According to a hybrid's calculation of manganese's light (HSE06 ΔSCF on r2SCAN+U's structure, scaled to measurement), layered perovskite F4K2Zn has a Mn²⁺ emission energy of 2.10 eV.